Calculated properties

- Pd5FeV2 (#115), at the lattice parameters of V2FeCu5: PBEsol (remark: doubtful) spin polarisation near the Fermi level -26.91 %, largest spin moment on one atom 1.374 μB
- Zn4P6N12S (#217), under uniaxial strain of -4.5% in the [111] direction: r2SCAN calculated smallest direct gap 4.852 eV
- Ti2CrSiC4 (#156): PET-OMat-S (machine-learned potential) (remark: without LO-TO splitting) highest zone-center phonon frequency 754 cm⁻¹
- HfAu2Cs2Se4 (#21): r2SCAN transverse speed of sound in a polycrystal 1.484 km/s, elastic Debye temperature 156.3 K
- In2Ga2S3Se (R3m): MS0 calculated smallest direct gap 1.300 eV
- ordered W0.5Mo0.5AsBr (#156), +2% biaxial (0001) strain at constant perpendicular cell length: r2SCAN+rVV10 mean electron effective mass 0.60 electron masses
- La (#229), under 2 GPa pressure: rVV10 volume 35.9 Å³ per atom [experiment: La (Fm-3m) at ambient pressure: volume = 37.30 Å³/atom (diffraction)]
- ZnK2Cl4 (#12): SevenNet-0+D3(BJ) (machine-learned potential) volume 24.8 Å³ per atom [experiment: ZnK2Cl4 (Pna21): volume = 29.54 Å³/atom (diffraction)]